Computed values

M06-SX run on Be2SnSiP4 (space group I-4), +3% biaxial strain in the (001) plane, other dimensions held finished: theoretical smallest direct gap = 2.006 eV
HSE12 run on ordered AgInSe₀.₅S₁.₅ (space group C2), +1% biaxial strain in the (001) plane finished: theoretical smallest direct gap = 1.719 eV, energy relative to the unstrained cell = 1.024 meV/atom, mean in-plane stress, positive in tension = 0.643 GPa
optB88-vdW run on ordered Cs₀.₅Rb₀.₅LiZnO₂ (space group C222), -1% uniaxial strain along [001] finished: theoretical smallest direct gap = 2.544 eV
DFT-r2SCAN run on beta-Si3N4 (space group P63/m) finished: theoretical smallest direct gap = 5.204 eV; vs lab value: Si3N4 (cubic spinel, Fd-3m): band gap = 4.8 eV (powder, soft X-ray absorption and emission spectroscopy)
TPSS run on ordered Sc₀.₅Al₀.₅N (space group P4̄m2), at 6 GPa finished: theoretical smallest direct gap = 2.991 eV
DFT-HSE06 run on NaK₂I₃ (space group P3̄m1) finished: theoretical smallest direct gap = 4.794 eV
RS-DDH run on CsKS (space group R3̄m) finished: theoretical smallest direct gap = 4.220 eV
GW (G0W0@r²SCAN) run on Ga₈NP₇ (space group P4̄m2), on the lattice of Al8NP7 finished: theoretical smallest direct gap = 1.464 eV
DD-r²SCANH run on K₂BeGeTe₄ (space group I4̄) finished: theoretical smallest direct gap = 2.397 eV
DFT-HSE06 run on CuAl₃P₂Se₂ (space group P4̄m2) finished: theoretical smallest direct gap = 1.944 eV
HSE03 run on antimony sulfochloride (space group C2/m) finished: theoretical smallest direct gap = 2.246 eV
DFT-HSE06 run on ordered Mo₀.₂₅W₀.₇₅Se₂ (space group P6̄m2) finished: theoretical smallest direct gap = 1.906 eV
rev-vdW-DF2 run on KTlGeCl5Br (space group Imm2), on the lattice of RbTlGeCl5Br finished: theoretical smallest direct gap = 1.099 eV
DFT-r2SCAN run on In₃Al₄P₄As₃ (space group R3m), at 4 GPa finished: theoretical smallest direct gap = 1.672 eV
r²SCAN0 run on δ-gallium monoselenide (space group P6₃mc) finished: theoretical smallest direct gap = 2.747 eV; vs lab value: GaSe (P63mc): band gap = 3.5 eV (film, 1 layer, 77 K, scanning tunnelling spectroscopy)
LAK run on HgHfN2 (space group R-3m) finished: theoretical smallest direct gap = 2.063 eV
DFT-HSE06 run on Cs₄RbCuO₂Te (space group P4/mmm) finished: theoretical smallest direct gap = 1.976 eV
DFT-PBEsol run on Cd₅HgS₄Se₂ (space group P3m1) finished: theoretical smallest direct gap = 0.380 eV
r²SCANh run on Mg2Hg2Se3Te (space group R3m) finished: theoretical smallest direct gap = 0.879 eV
DFT-HSE06 run on Al₃BP₄ (space group Pmm2) finished: theoretical smallest direct gap = 1.653 eV
mBEEF run on GaAl₃N₃P (space group Amm2), -1% uniaxial strain along [010] (remark: doubtful: the gap is so narrow that the bands may be crossed or inverted) finished: theoretical smallest direct gap = 0.081 eV
DFT-PBEsol run on YInGaAlAs₄ (space group Pm) finished: theoretical smallest direct gap = 0.589 eV
DFT-HSE06 run on mercury(II) metavanadate (space group Amm2) finished: theoretical smallest direct gap = 2.845 eV
DSH run on NaLaO2 (space group R3m) finished: theoretical smallest direct gap = 6.786 eV